First-principles data

intermetallic Fe₃Co₅ (space group Cmmm), compare: elements
functional: DFT-LDA
calculated band gap in LDA: 0.00 eV

tin selenide Sn₅Se₄ (space group P2₁/c), compare: mixture
functional: DFT-LDA
calculated band gap in LDA: 0.00 eV

Co3Al2Si (space group P4/mmm), compare: elements
functional: DFT-LDA
calculated band gap in LDA: 0.00 eV

intermetallic TiNb₁₂Sn₃ (space group Pmmm), compare: mixture
functional: DFT-LDA
calculated band gap in LDA: 0.00 eV

ScAu2Al (space group Fm-3m), compare: mixture
functional: DFT-LDA
calculated band gap in LDA: 0.00 eV
experiment: band gap = 0 eV (a metal, no gap)

intermetallic SrCoGa₄ (space group Pmma), compare: mixture
functional: DFT-LDA
calculated band gap in LDA: 0.00 eV

Mg13Pt2 (space group P-1), compare: mixture
functional: DFT-LDA
calculated band gap in LDA: 0.00 eV

Li₈Ag₅ γ-brass, compare: mixture
functional: DFT-LDA
calculated band gap in LDA: 0.00 eV

scandium vanadium silicide Sc₃V₂Si₃ (space group P6₃/mcm), compare: elements
functional: DFT-LDA
calculated band gap in LDA: 0.00 eV

intermetallic Ti₂Rh₅Al (space group Pbam), compare: mixture
functional: DFT-LDA
calculated band gap in LDA: 0.00 eV

calcium copper germanide CaCu₆Ge₂ (space group P4/mmm), compare: mixture
functional: DFT-LDA
calculated band gap in LDA: 0.00 eV

TaV2C (space group Cmcm), compare: mixture
functional: DFT-LDA
calculated band gap in LDA: 0.00 eV

barium gallium nitride Ba₃Ga₃N₅ (space group C2/c), compare: mixture
functional: DFT-LDA
calculated band gap in LDA: 1.64 eV

SbTeSe4 (space group P2/m), compare: mixture
functional: DFT-LDA
calculated band gap in LDA: 0.00 eV

TaCoB (space group Pmmn), compare: elements
functional: DFT-LDA
calculated band gap in LDA: 0.00 eV